According to HISS, a sheet of SnGeS2Se2 in P21/m (4 layers) has a calculated bandgap of 1.3 eV.

According to HSE12+SOC, a (11-20) film of LaAgPb (≈7 Å thick, Ag → Mg substitution at the outermost Ag sites) has a calculated bandgap of 0.0 eV.

At the GGA-PBEsol level, tetragonal BaIn2Ir4Sn4 in No. 121 shows a calculated bandgap of 0.2 eV.

According to PBEsol0, tetragonal KCuC2 in No. 123 has a calculated bandgap of 3.7 eV.

According to HSE06 hybrid DFT, the (10-10) surface of LuCuIn in P-62m (18.9 Å film) has a calculated bandgap of 0.0 eV.

At the GGA-PBEsol level, CaMg2Ir in Cmcm shows a calculated bandgap of 0.0 eV.

According to HISS, a sheet of monoclinic Ta2Te3 in No. 12 (2-layer-thick film) has a calculated bandgap of 0.0 eV.

According to MS-PBEl, the (11-20) facet of trigonal NiCu3Al6 in No. 156 (8.2 Å thick) has a calculated bandgap of 0.0 eV.

At the GGA-PBEsol level, the (001) facet of monoclinic FeTeO3F in No. 14 (12.3 Å thick) (remark: not the ground state) shows a calculated bandgap of 0.0 eV.

According to HSE06 hybrid DFT, the (110) facet of tetragonal Zr4VCN4 in No. 107 (9.0 Å thick) has a calculated bandgap of 0.0 eV.

According to DFT-LDA, a (010) film of AuAsTe (ca. 8 Å thick, in the ordered crystal's own setting) has a calculated bandgap of 0.0 eV.

According to HSEsol, CaPd4Ga2Al in R-3m has a calculated bandgap of 0.0 eV.

According to r2SCAN meta-GGA, trigonal Y2ZnGa3 in No. 156 has a calculated bandgap of 0.0 eV.

At the HSE06 hybrid DFT level, a (110) film of NbPt2 (about 10 Å thick, with Ta for the outermost Nb) shows a calculated bandgap of 0.0 eV.

As measured, bulk Ti3Al (P63/mmc) has a band gap of 0 eV (metallic, no gap). According to DFT-LDA, the (10-10) facet of alpha2-trititanium aluminide (19.7 Å thick) has a calculated bandgap of 0.0 eV.

According to vdW-DF, the (110) facet of cubic BaSrMgIn in No. 216 (11.7 Å thick) has a calculated bandgap of 0.0 eV.

As measured, bulk Mn3Ir (L12 (AuCu3 type), Pm-3m) has a band gap of 0 eV (metallic, no gap). According to r2SCAN meta-GGA, the (111) facet of cubic Mn3Ir in No. 221 (4.1 Å thick) has a calculated bandgap of 0.0 eV.

At the HSE06 hybrid DFT level, hexagonal CaYS2 in No. 194 shows a calculated bandgap of 0.0 eV.

At the r²SCAN+SOC level, tetragonal LaAg2Sn2 in No. 139 shows a calculated bandgap of 0.0 eV.

Experimentally, Li2ZrO3 (C2/c) has a smallest direct gap of 5.5 eV (powder, UV-vis diffuse reflectance). According to mTASK, orthorhombic Li2ZrO3 (lithium zirconate) in No. 65 has a calculated bandgap of 5.2 eV.

When bulk NbRh (L1_0, P4/mmm) is measured, the band gap is 0 eV (a metal, no gap). At the GGA-PBEsol level, the (001) facet of monoclinic NbRh in No. 10 (4.5 Å thick) shows a calculated bandgap of 0.0 eV.

At the HSE06 hybrid DFT level, the (100) surface of Ag4Zn3 in I4/mmm (6.1 Å film) shows a calculated bandgap of 0.0 eV.

At the HSE06 hybrid DFT level, the (110) facet of tetragonal MgTaPt2 in No. 123 (10.1 Å thick) shows a calculated bandgap of 0.0 eV.

At the HSE06 hybrid DFT level, the (10-11) facet of rhombohedral Ta7V6 in No. 166 (12.9 Å thick) shows a calculated bandgap of 0.0 eV.

According to HSE06 hybrid DFT, the (11-20) facet of hexagonal Ru4Rh3Ni in No. 187 (5.4 Å thick) has a calculated bandgap of 0.0 eV.

According to r²SCAN+D3(BJ), a sheet of monoclinic SbAsTe3 in No. 12 (2-layer-thick film) has a calculated bandgap of 0.5 eV.

According to HSE06 hybrid DFT, rhombohedral Sc4Ag2InAl in No. 166 has a calculated bandgap of 0.0 eV.

At the HISS level, the (010) facet of monoclinic Mg2CdO3 in No. 9 (5.0 Å thick) shows a calculated bandgap of 4.0 eV.

At the HSE06 hybrid DFT level, the (10-10) facet of rhombohedral Ca4RhAg3 in No. 166 (7.3 Å thick) shows a calculated bandgap of 0.0 eV.

According to DFT-LDA, WMoAl2N4 in P3m1 has a calculated bandgap of 0.0 eV.

At the HISS level, orthorhombic CuBiO3 in No. 62 (remark: doubtful) shows a calculated bandgap of 0.5 eV.

At the HSE06 hybrid DFT level, a (10-10) film of SrPtZn (thickness: approx. 12 Å, indexing: ordered cell, substitution: La for outermost Sr) shows a calculated bandgap of 0.0 eV.